Q: What does r²SCAN give for orthorhombic NbVSe4 (Pmma)?
A: The total magnetic moment per atom is 0.33 μ_B/atom.

Q: What does PBE+D3(BJ) give for orthorhombic PdS2 (Pbca) (-0.8% equibiaxial strain in (001))?
A: The cell parameter a is 5.466 Å, the unit-cell parameter b is 5.531 Å, the c-axis lattice parameter is 7.229 Å, the density ρ is 5.183 g cm⁻³, the mean nearest-neighbor separation is 2.161 Å and the smallest first-neighbour distance of palladium is 2.324 Å.
In the lab, PdS2 (Pbca) shows a = 5.46, b = 5.541, c = 7.531 Å (powder, on the paper's own axes). In the lab, unstrained PdS2 (Pbca) shows a density of 4.75 g/cm³.

Task: estimate the GFN1-xTB (tight binding) result for InGa2N3 (I-4m2).
Answer: cell volume per atom 14.2 Å³ per atom

Q: What does BLYP give for orthorhombic ordered Ta0.5Nb0.5Sb (Imm2) (remark: doubtful: it includes the strain energy of another functional's geometry)?
A: The formation energy is 0.16 eV/atom.